DSH run on CdPb2S3 (space group I4/mmm), +1% equibiaxial strain in (110) finished: computed smallest direct gap = 1.634 eV
DD-PBE0 run on C22H18O2 (space group P-1), at 1 GPa finished: computed smallest direct gap = 4.239 eV
HSE06@PBE run on 2H-LiS2Ta finished: computed smallest direct gap = 2.130 eV
DFT (PBEsol) run on full-Heusler Fe2SiTi, at the lattice parameters of TiFe2Ge finished: computed smallest direct gap = 0.334 eV [expt.: Fe2SiTi (full Heusler L2_1, Fm-3m): band gap = 0.4 eV (film, 300 K, optical absorption)]
hybrid DFT (HSE06) run on HgMgTe4Zn2 (space group Amm2), +1% equibiaxial strain in (010) finished: computed smallest direct gap = 1.307 eV, energy relative to the unstrained cell = 1.553 meV/atom, mean in-plane stress, positive in tension = 0.793 GPa
M11-L run on Cd6Se5Te (space group C2/m), at 2 GPa finished: computed smallest direct gap = 0.506 eV
M06-SX run on Mg2PbSe4Sn (space group P2/m) finished: computed smallest direct gap = 1.281 eV
DD-r2SCANH run on InPPd2Zr2 (space group I-42d) finished: computed smallest direct gap = 0.745 eV
DD-r2SCANH+SOC run on Br2COS (space group P2_1/c) finished: computed smallest direct gap = 4.568 eV
hybrid DFT (HSE06) run on Ba2LaO6Ta (space group C2/m), [100] axis strained uniaxially by -0.5% finished: computed smallest direct gap = 5.190 eV
HSEsol run on germanium carbide (space group P6_3/mmc) finished: computed smallest direct gap = 1.124 eV
DFT (r2SCAN) run on Sc3BN4 (space group Imm2) finished: computed smallest direct gap = 2.049 eV
DFT (r2SCAN) run on CdS (space group R3m) finished: computed smallest direct gap = 1.601 eV [expt.: CdS (P63mc): band gap = 2.5 eV (298 K)]
sX-LDA run on face-centered cubic argon, at 1.5 GPa finished: computed smallest direct gap = 9.875 eV, hole mass (harmonic mean over directions) = 2.126 m_e [expt.: Ar (fcc, Fm-3m) at ambient pressure: band gap = 14.15 eV]
GAM run on C12H4F4Cl2Se2 (space group P-1) finished: computed smallest direct gap = 1.710 eV
rVV10 run on FeSi-type RuSi (space group P213), +1.5% biaxial strain in the (111) plane, other dimensions held finished: computed smallest direct gap = 0.306 eV [expt.: unstrained RuSi (P213): band gap = 0.31 eV (activated resistivity)]
hybrid DFT (HSE06) run on Bi2K2MgRb2 (space group R-3m), at the lattice parameters of Rb2K2CdBi2 finished: computed smallest direct gap = 0.854 eV
hybrid DFT (HSE06) run on Ba3SSe2 (space group P-3m1), +1% equibiaxial strain in (11-20) finished: computed smallest direct gap = 3.099 eV, energy relative to the unstrained cell = 1.542 meV/atom, mean in-plane stress, positive in tension = 0.736 GPa
r2SCAN+D3(BJ) run on C6H12Cl2HgN4S3 (space group P-1) finished: computed smallest direct gap = 2.446 eV
SCAN0 run on MgPbSnTe3 (space group Imm2), +1% equibiaxial strain in (100) finished: computed smallest direct gap = 1.805 eV
B1WC run on Ag2GePbS3Se (space group P2_1) finished: computed smallest direct gap = 1.897 eV
GW (G0W0 from HSE06) run on Ag3La3Sb4 (space group I-43d) finished: computed smallest direct gap = 1.036 eV
DFT (r2SCAN) run on chalcopyrite MgSiP2 (space group I-42d), -4.5% uniaxial strain along [110], other dimensions held finished: computed smallest direct gap = 1.576 eV [expt.: unstrained MgSiP2 (chalcopyrite, I-42d): band gap = 2.03 eV (298 K, pseudodirect, E perpendicular to c, photoconductivity)]
r2SCANh run on GaSb2Se (space group C2/m), C2/m starting geometry finished: computed smallest direct gap = 1.051 eV
hybrid DFT (HSE06) run on Ba2SeH2 (space group I4/mmm), -1.6% uniaxial strain along [100] finished: computed smallest direct gap = 2.914 eV, energy relative to the unstrained cell = 1.532 meV/atom, uniaxial stress, positive in tension = -1.198 GPa
WC run on FHOSr (space group P6_3mc), +3% shear deformation between [1-100] and [11-20] finished: computed smallest direct gap = 4.748 eV
DFT (r2SCAN) run on AlBiGa2N4 (space group I-4) finished: computed smallest direct gap = 1.563 eV
LAK run on Pb6SSe2Te3 (space group C2/m) finished: computed smallest direct gap = 1.286 eV
LAK run on Ag2As2BaMgO8 (space group P-3), at the lattice parameters of BaMgAg2V2O8 finished: computed smallest direct gap = 2.968 eV
DFT (LDA) run on montroydite (mercuric oxide) (space group Pnma), -0.8% equibiaxial strain in (010) (remark: doubtful: it relaxed to a cell whose proportions differ from the given one's by over 8%) finished: computed smallest direct gap = 0.895 eV
revPBE0 run on Al4As3In2P3 (space group P3m1), +0.75% equibiaxial strain in (0001) finished: computed smallest direct gap = 2.613 eV
HSE06@PBE run on zirconia (space group P3_121) finished: computed smallest direct gap = 6.203 eV [expt.: ZrO2 (monoclinic, P21/c): smallest direct gap = 5.3 eV (electron energy loss spectroscopy)]